Calculated properties

crystal	symmetry	system	functional	remark	result	experiment
ordered In0.5Ga0.5N	No. 156	-	HSE06@PBE	-	calculated band gap 1.4 eV	In0.5Ga0.5N (alloy, wurtzite, P63mc): band gap 1.75 eV (film, 295 K, optical absorption)
SrBiO2I (100) surface	No. 63	5.9 Å thick film	r2SCAN+D3(BJ)	-	electron affinity 3.4 eV	-
ScGe2NbO8	No. 82	neutral Nb antisite on the Ge site (site 1 of 2), 24-atom supercell, referenced to the pure elements	r²SCAN	doubtful: it includes the strain energy of another functional's geometry	formation energy -2.7 eV	-
CdI2	-	Ga substitutional on Cd in a sheet, 1 out of 12	GGA-PBE	-	substitution energy 0.9 eV	-
PdBr2	No. 166	two-dimensional structure, 1 monolayer	LDA	-	density of states within about 0.2 eV of the Fermi level 2.063 states/eV per atom	-
HgZnS2	P63mc	-	GGA-PBEsol	-	formation energy -0.5 eV/atom	-
MoSn2	P6222	-	PET-MAD-S 1.6+D3(BJ) (machine-learned potential)	-	volume 19 Å³/atom	-
HfSn2SSe5	No. 8	-	SevenNet-l3i5+D3(BJ) (machine-learned potential)	-	formation energy -0.7 eV/atom	-
Ni3S4	Fd-3m	neutral Ni vacancy (6-fold site), 28-atom cell, Ni-rich	GGA-PBE	doubtful: it includes the strain energy of another functional's geometry	formation energy 2.0 eV	-
chalcopyrite AgInSe2	I-42d	-	GGA-PBEsol	-	formation energy -0.4 eV/atom	formation enthalpy -241.8 kJ/mol
ordered Al0.25Ga0.75N	No. 215	Mg substitutional on Al, 1 out of 4	PET-MAD-S 1.6 (machine-learned potential)	-	substitution energy 2.7 eV	-
Al5P4As	R3m	-	HSEsol	-	calculated widest gap near the Fermi level 1.937 eV; calculated gap between filled and empty levels 1.937 eV	-
AgInTe2	I-42d	-	HSE06@PBE	-	calculated band gap 0.9 eV	band gap 0.96 eV (chalcopyrite)
LaYSb2 (11-20) surface	No. 166	4.5 Å thick film	GGA-PBE	-	mean distance to the nearest neighbour 3.009 Å; distance between the film's outermost nuclei 2.489 Å; shortest distance between two atoms 2.977 Å	-
Al4PAs2Sb	Cm	(010) surface, 6.1 Å film	LDA	doubtful: it includes the strain energy of another functional's geometry	surface energy 0.9 J/m2	-
ordered Sn0.25Si0.25Ge0.5 (11-20) surface	No. 160	H-passivated thin film, t = 6.3 Å	GGA-PBE	-	electron affinity 3.5 eV	-
MgZn2O3 (11-20) surface	No. 156	8.2 Å thick film	HSEsol	-	electron affinity 3.5 eV	-
Ti3MoSi4	No. 6	-	PET-OMAD-S (machine-learned potential)	-	bulk modulus 159 GPa	-
VSnTe4	P2/m	neutral V vacancy, 24-atom cell, from the pure elements	MACE-MPA-0 (machine-learned potential)	doubtful: it includes the strain energy of another functional's geometry	formation energy 1.8 eV	-
WCrO6	Pmma	-	GGA-PBEsol	-	density of states within about 0.4 eV of the Fermi level 0.160 states/eV per atom	-
ScIn3O6	No. 146	neutral Sc antisite on the In site (site 2 of 3), 30-atom supercell, referenced to the pure elements	RPBE	doubtful: it includes the strain energy of another functional's geometry	formation energy -5.0 eV	-
ordered Ga0.5Al0.5N	-	film with its surfaces parallel to the (11-20) planes, thickness of about 8 Å, with substitution of the outermost Al by In	HSE06@PBE	-	calculated band gap 2.5 eV	-
CuBi	No. 194	Mg substitutional on Bi, 1 out of 16	PET-OMat-S (machine-learned potential)	-	substitution energy -0.2 eV	-
Sn2Pb3Si3	No. 156	-	PET-OMat-S (machine-learned potential)	-	formation energy 0.4 eV/atom	-
Ba2S3 (110) surface	No. 109	4.3 Å thick film	GGA-PBE	-	mean distance to the nearest neighbour 2.637 Å; distance between the film's outermost nuclei 2.082 Å; shortest distance between two atoms 2.128 Å	-
CdZnSSe	P3m1	under +1% of biaxial strain in the (0001) plane (on the ordered crystal's own axes)	GLLB-SC	-	calculated widest gap near the Fermi level 2.141 eV; calculated gap between filled and empty levels 2.141 eV	Cd0.5Zn0.5S0.5Se0.5 (wurtzite, P63mc): band gap 2.45 eV (film, 300 K, optical transmission)
RuNiGe2 (100) surface	No. 31	9.4 Å thick film	GGA-PBEsol	-	surface energy 1.9 J/m2	-
Na3LiNb4O12	R3	-	SevenNet-l3i5 (machine-learned potential)	-	shear modulus (Hill average) 26.03 GPa; Young's modulus (Hill average) 71.09 GPa; highest zone-centre vibration of the computed cell 873.5 cm⁻¹; energy of mixing from LiNbO3 and NaNbO3 in the R3c structure 10.13 meV/atom; Poisson's ratio (Hill average) 0.366; longitudinal speed of sound in a polycrystal 5.341 km/s	-
Ti3Pb (0001) surface	No. 194	9.5 Å thick film	r2SCAN+rVV10	doubtful: it includes the strain energy of another functional's geometry	surface energy 1.7 J/m2	-
SnGeSc2In2Se8	No. 21	-	GGA-PBEsol	-	volume 24 Å³/atom	-
rhombohedral GeTe (11-20) surface	-	12.7 Å thick film	GGA-PBEsol	doubtful: it includes the strain energy of another functional's geometry	surface energy 0.4 J/m2	-
1H-CaAlSi	No. 187	-	r²SCAN	-	lattice constant a 4.189 Å; lattice constant c 4.411 Å	a = 4.196, c = 4.414 Å (hexagonal 1H, flat AlSi planes, single crystal, synchrotron x-ray and neutron diffraction)